PET-OMAD-S (machine-learned potential) gives Y2Cu2In (C2/m, No. 12) a mean atomic volume of 20.6 Å^3/atom.

r2SCAN meta-GGA gives WB4 (tungsten tetraboride) (Immm, No. 71) a bulk modulus K of 300 GPa. When WB4 (hexagonal hP10, P63/mmc) is measured, the bulk modulus is 262.5 GPa (single crystal, 295 K, single-crystal X-ray diffraction under pressure to 54 GPa).

DFT (PBEsol) predicts that the neutral O_i defect in CaRuO4 (I4_1, No. 80) (supercell of 24 atoms) has a cell spin magnetic moment of 0.013 Bohr magnetons and a maximum local spin moment of 0.731 Bohr magnetons.

r2SCAN meta-GGA predicts that NbPt2 (I4/mmm, No. 139) has a mean atomic volume of 16.2 Å^3/atom. As measured, NbPt2 (Immm) has a volume of 15.60 Å³/atom (diffraction).